First-principles data

| formula | space group | case | experiment | functional | remark | result |
|---|---|---|---|---|---|---|
| MgCdZnO3 | P3m1 | (11-20) surface, 8.4 Å film | - | HSE06@PBE | - | computed E$_{gap}$ 2.57 eV |
| beta-Si$_{3}$N$_{4}$ (0001) surface | - | thickness t = 5.9 Å | - | PBEsol | - | ionisation energy 6.08 eV |
| ordered Sn$_{0.25}$Ge$_{0.75}$Se | Pm-3m | - | - | PBEsol | - | ΔH$_{f}$ -0.26 eV per atom |
| HfTiS4 | Pc | (010) surface, 6.2 Å film | - | revPBE | - | EA 5.18 eV |
| InS | C2/m | neutral native S interstitial, (001) biaxial strain ε = +1%, 36-atom cell, In-rich limit | - | r2SCAN+rVV10 | doubtful: it includes the strain energy of another functional's geometry | formation energy 2.31 eV |
| L11 NiCu (10-10) surface | - | thickness t = 4.3 Å | - | PBEsol | - | average nearest-neighbor distance 2.369 angstrom; geometric slab thickness excluding atomic radii 3.363 angstrom; shortest nearest-neighbor distance 2.336 angstrom |
| Rb4SeS | P4/mmm | - | - | PBE | - | cell volume per atom 42.2 Å3/atom |
| WMo$_{2}$ (010) surface | Fmmm | thickness t = 4.4 Å | - | LDA | doubtful: it includes the strain energy of another functional's geometry | surface formation energy 3.21 J m⁻² |
| FeTeS | Pmn21 | (010) surface, 4.9 Å film | - | PBEsol | doubtful: it includes the strain energy of another functional's geometry | surface formation energy 1.38 J m⁻² |
| Li$_{16}$Nb$_{2}$N$_{8}$O | R-3 | neutral native N interstitial, 27-atom simulation cell | - | LDA | - | net magnetic moment of the simulation cell (spin only) 1 Bohr magnetons; largest on-site spin moment 0.382 Bohr magnetons |
| RuCuAl (110) surface | F-43m | thickness t = 6.0 Å | - | PW91 | - | computed E$_{gap}$ 0.00 eV |
| Pb6S5Se | P2/m | - | - | PBE | - | lattice parameter along the a axis 7.400 angstrom; lattice parameter b 4.272 angstrom; unit cell dimension c 10.47 angstrom; theoretical density 7.439 g/cm^3; average nearest-neighbor distance 3.008 angstrom; avg. distance from Se to its 6 NNs 3.070 angstrom |
| NaYF$_{4}$ | R-3m | - | - | PBE0@PBE | - | computed E$_{gap}$ 9.64 eV |
| ordered Ge$_{0.75}$Si$_{0.25}$ | P3m1 | neutral antisite Ge on the Si sublattice (site 2 of 2), 32-atom simulation cell, Si-rich chemical potentials | - | PBEsol | - | formation energy -0.10 eV |
| In2SeS | R3m | sheet, 1 layer | - | HSE06@PBE | - | computed E$_{gap}$ 2.45 eV |
| Mg$_{2}$PbO$_{4}$ | Fd-3m | - | - | LDA | - | effective mass of electrons 0.13 m_0 |
| FeRu (110) surface | P4/mmm | thickness t = 3.6 Å | - | LDA | doubtful: it includes the strain energy of another functional's geometry | surface formation energy 3.49 J m⁻² |
| RuAl | P2$_{1}$3 | - | - | LDA | - | DOS within ~0.2 eV of E$_{F}$ 0.744 states/eV per atom |
| ordered In$_{0.25}$Ga$_{0.75}$As$_{0.25}$P$_{0.25}$Sb$_{0.5}$ | Cm | - | - | MACE-MPA-0 (machine-learned potential) | - | ΔH$_{f}$ -0.22 eV per atom |
| AlSb | F-43m | (110) surface, 13.1 Å film | - | r2SCAN | - | surface formation energy 0.66 J m⁻² |
| Ti$_{2}$NbCN$_{2}$ (10-10) surface | P-3m1 | thickness t = 7.9 Å | - | PBEsol | - | computed E$_{gap}$ 0.00 eV |
| MgAl2 | Cmcm | Ni substituting for Al (next to 6 Al and 6 Mg), 1 in 24 | - | PBE | - | lattice parameter along the a axis 4.088 angstrom; lattice parameter b 12.75 angstrom; unit cell dimension c 4.219 angstrom; average bond length at the dopant site (12 nearest neighbors) 3.003 angstrom; relative change in mean atomic volume -0.207 % |
| ordered Mg$_{0.25}$Zn$_{0.75}$O | Pm-3m | neutral antisite Mg on the Zn sublattice, 32-atom supercell, elemental reference states | - | MACE-MPA-0 (machine-learned potential) | - | formation energy -2.78 eV |
| Li2FCl | P3m1 | (11-20) surface, 10.7 Å film | - | optB88-vdW | - | ionisation energy 7.44 eV |
| 4H-SnS$_{2}$ | - | Cl replacing S (site 2 of 2), 1 of 16 replaced | - | r2SCAN | doubtful: it includes the strain energy of another functional's geometry | energy of substitution -0.14 eV |
| Mg3Cd3Zn6Se4S8 | Cm | - | - | PBEsol | - | effective mass of electrons 0.15 m_0 |
| fcc Ir | Fm-3m | - | - | PBE | - | DOS within ~0.4 eV of E$_{F}$ 0.919 states/eV per atom |
| TaWMoN$_{3}$ | P3m1 | O replacing N (next to 3 Mo and 3 Ta), 1 of 12 replaced | - | PBE | - | energy of substitution -1.30 eV |
| ordered WSe$_{1.5}$Te$_{0.5}$ | P-3m1 | - | - | HSE06@PBE | - | computed width of the largest electronic gap close to E$_{F}$ 1.091 eV; computed HOMO-LUMO gap 1.091 eV |
| Cd$_{2}$ZnTe$_{3}$ | Cm | - | - | r2SCAN | - | lattice parameter along the a axis 7.857 angstrom; lattice parameter b 13.59 angstrom; unit cell dimension c 4.513 angstrom |
| delta-GaSe | P6$_{3}$mc | two-dimensional (2D) nanosheet, layer number N = 1 | GaSe (P-6m2): ionisation energy 5.4 eV (ultraviolet photoemission in ultrahigh vacuum) | HSE06+D3(BJ) | - | ionisation energy 6.39 eV |
| LaY3Se4 | Pm-3m | Lu substituting for La, 1 in 4 | - | r2SCAN | - | energy of substitution 0.44 eV |